Calculated properties

Within LDA, α′-Ag3In (Pm-3m) (+2.4% uniaxial strain along [111]) is found to have a volume of 17.4 Å³ per atom. Measurements on unstrained Ag3In (Pm-3m) find a volume of 17.79 Å³/atom (diffraction).
ScRhIn5 (P4/mmm) was studied in r²SCAN, where its density of states within about 0.2 eV of the Fermi level equals 0.298 states/eV per atom.
Within r²SCAN, ZnGaAsS (R3m) (+1.6% biaxial strain in the (0001) plane) is found to have an energy relative to the unstrained cell of 5.463 meV/atom and a mean in-plane stress, positive in tension of 2.505 GPa.
ullmannite-type IrBiSe (+1.6% uniaxial strain along [111], other dimensions held) was studied in r²SCAN, where its electron effective mass equals 0.37 electron masses.
Hf2ZrGeO8 (C2/m) was studied in MS2 (remark: doubtful: it includes the strain energy of another functional's geometry), where its formation energy equals -3.15 eV per atom.
Within LDA, ordered Mg0.5Cd0.5Se (P-6m2) is found to have a formation energy of -0.82 eV per atom.
Within LDA, an isolated sheet of InGa2TeSe2 (+3% uniaxial strain in its plane, at right angles to a shortest lattice vector, other dimensions held) is found to have a hole mass (harmonic mean over directions) of 0.221 m_e, an energy relative to the unstrained cell of 5.655 meV/atom and a uniaxial stress, positive in tension of 1.800 N/m.
Within HSE06, Hg3Cd5S7Se (P3m1) is found to have a calculated band gap of 1.17 eV.
Within r2SCAN+D3(BJ), TiPtSe2Te2 (P3m1) (+3% uniaxial strain along [1-100], other dimensions held) is found to have a density of states within about 0.2 eV of the Fermi level of 0.335 states/eV per atom, an energy relative to the unstrained cell of 7.398 meV/atom and a uniaxial stress, positive in tension of 3.255 GPa.
La2Ir4Si4ON (P4/mmm) was studied in GGA-PBEsol, where its density of states within about 0.4 eV of the Fermi level equals 0.351 states/eV per atom.
C4Cl3CoO4Sn (R3) was studied in r2SCAN+D3(BJ) (remark: without LO-TO splitting), where its highest zone-center phonon equals 2164 cm⁻¹.
BaMgAg2V2O8 (P-3) (+0.8% uniaxial strain along [0001]) was studied in r²SCAN, where its volume equals 13.6 Å³ per atom.
Within BEEF-vdW, purple plague (AuAl2) (-1% biaxial strain in the (111) plane) is found to have a density of states within about 0.2 eV of the Fermi level of 0.307 states/eV per atom, a mean Fermi velocity of 10.81 10⁵ m/s, an energy relative to the unstrained cell of 1.488 meV/atom and a mean in-plane stress, positive in tension of -1.393 GPa.
Ta5Mo2 (C2/m) was studied in vdW-DF3-opt2, where its volume equals 17.1 Å³ per atom.
LaPdPtGe2 (C2) was studied in MACE-MPA-0 (machine-learned potential) (remark: doubtful: it relaxed to a cell whose proportions differ from the given one's by over 8%), where its formation energy equals -0.89 eV per atom.
Within GGA-PBEsol, CrIr3 (P63/mmc) (+2.25% uniaxial strain along [0001]) is found to have a lattice constant a of 5.354 Å, a lattice constant c of 4.363 Å, a density of 19.28 g/cm³, a mean distance to the nearest neighbour of 2.654 Å, a shortest distance from Cr to its first shell of neighbours of 2.665 Å and a longest distance from Cr to its first shell of neighbours of 2.677 Å.